Computed values

| compound | symmetry | case | observed | method | remark | result |
|---|---|---|---|---|---|---|
| L12 AlNi3 | - | on the lattice of MnNi3 | unstrained AlNi3 (cubic Cu3Au type (L1_2), Pm-3m): ordered moment 0.075 μB (for Ni, magnetisation) | PBE | - | density of states within about 0.2 eV of the Fermi energy 0.961 states/eV per atom; spin polarization around the Fermi energy -33.97 %; highest spin moment of any atom 0.217 Bohr magnetons |
| nickel disilicide | #140 | +2.4% biaxial strain in the (001) plane | - | r2SCAN | - | density of states within about 0.2 eV of the Fermi energy 0.288 states/eV per atom; E(ε) − E(0) 16.44 meV atom⁻¹; mean in-plane stress (negative in compression) 8.624 GPa |
| Si2C3 | #160 | at 6 GPa | - | PBEsol | - | density of states within about 0.2 eV of the Fermi energy 0.063 states/eV per atom |
| MgIrP2 | #160 | - | - | revPBE | - | density of states within about 0.2 eV of the Fermi energy 0.492 states/eV per atom; Fermi-surface average of vF 5.045 10⁵ m/s |
| MnP-type iron(III) phosphide | #62 | -1.5% biaxial strain in the (001) plane, other dimensions held | - | PBE | doubtful | density of states within about 0.2 eV of the Fermi energy 0.222 states/eV per atom; E(ε) − E(0) 8.072 meV atom⁻¹ |
| B2 TiPt | Pm-3m | - | - | PBE | - | density of states within about 0.2 eV of the Fermi energy 1.450 states/eV per atom; Fermi-surface average of vF 3.825 10⁵ m/s |
| β-molybdenum monoboride | #63 | at 5 GPa | - | rSCAN | - | density of states within about 0.2 eV of the Fermi energy 0.413 states/eV per atom; Fermi-surface average of vF 6.151 10⁵ m/s |
| NaMg4Sc | #216 | +2.4% uniaxial strain along [111] | - | PBE | - | density of states within about 0.2 eV of the Fermi energy 0.880 states/eV per atom |
| LiWO3 | #221 | - | - | LDA | doubtful | density of states within about 0.2 eV of the Fermi energy 0.186 states/eV per atom |
| GaVCGe | P3m1 | - | - | revPBE | - | density of states within about 0.2 eV of the Fermi energy 0.618 states/eV per atom; spin polarization around the Fermi energy -9.79 %; highest spin moment of any atom 1.785 Bohr magnetons |
| CoAg | #156 | - | - | PBEsol | - | density of states within about 0.2 eV of the Fermi energy 0.580 states/eV per atom; Fermi-surface average of vF 4.652 10⁵ m/s; spin polarization around the Fermi energy -48.67 %; highest spin moment of any atom 1.694 Bohr magnetons; Drude plasma energy ħω_p averaged over directions 6.322 eV; Drude plasma frequency for light polarized in the basal plane 6.714 eV |
| CoVO4 | #65 | - | - | LDA | - | density of states within about 0.2 eV of the Fermi energy 0.503 states/eV per atom |
| TiMoSe2Te2 | P-6m2 | - | - | SCAN | - | density of states within about 0.2 eV of the Fermi energy 0.460 states/eV per atom |
| palladium | - | - | - | revPBE+SOC | - | density of states within about 0.2 eV of the Fermi energy 2.044 states/eV per atom; Fermi-surface average of vF 2.896 10⁵ m/s |
| SnSeTe | - | sheet | - | PBE | - | density of states within about 0.2 eV of the Fermi energy 0.714 states/eV per atom |
| Fe4Co3Pt | #65 | +2% uniaxial strain along [010] | - | PW91 | - | density of states within about 0.2 eV of the Fermi energy 0.990 states/eV per atom; spin polarization around the Fermi energy -68.79 %; highest spin moment of any atom 2.794 Bohr magnetons |